tetragonal iridium oxide (P4$_2$/mnm); PBEsol; unit cell dimension a: 4.472 Å; length of lattice vector c: 3.154 Å; mass density: 11.81 g cm⁻³; mean nearest-neighbor separation: 1.953 Å; d$_{min}$(Ir–first shell): 1.953 Å; distance from iridium to the furthest atom in its first coordination sphere: 1.987 Å; vs expt.: a = 4.49, c = 3.14 Å (rutile), density = 11.66 g/cm³ (tetragonal)
tetragonal LiBSiO$_4$ (I$\bar{4}$), +0.8% biaxial strain in the (001) plane; PBEsol; unit cell dimension a: 4.442 Å; length of lattice vector c: 6.790 Å; mass density: 2.722 g cm⁻³; mean nearest-neighbor separation: 1.578 Å; d$_{min}$(Li–first shell): 2.033 Å; distance from lithium to the furthest atom in its first coordination sphere: 2.033 Å; vs expt.: unstrained LiBSiO4 (I-4): a = 4.379, c = 6.778 Å (single crystal, single-crystal diffraction)
antifluorite Na2Se (Fm-3m), at 3 GPa; PBEsol; unit cell dimension a: 6.552 Å; mass density: 2.951 g cm⁻³; mean nearest-neighbor separation: 2.837 Å; d$_{min}$(Se–first shell): 2.837 Å; distance from selenium to the furthest atom in its first coordination sphere: 2.837 Å; volumetric change: -9.021 %; vs expt.: Na2Se (C1, Fm-3m) at ambient pressure: density = 2.625 g/cm³; Na2Se (antifluorite, Fm-3m) at ambient pressure: a = 6.823 Å
rutile germanium dioxide (P4$_2$/mnm), at 12 GPa; PBEsol; unit cell dimension a: 4.341 Å; length of lattice vector c: 2.863 Å; mass density: 6.440 g cm⁻³; mean nearest-neighbor separation: 1.867 Å; d$_{min}$(O–first shell): 1.867 Å; distance from oxygen to the furthest atom in its first coordination sphere: 1.871 Å; vs expt.: GeO2 (tetragonal, P42/mnm) at ambient pressure: a = 4.4, c = 2.9 Å; GeO2 (α, tetragonal, P42/mnm) at ambient pressure: density = 6.239 g/cm³ (293 K)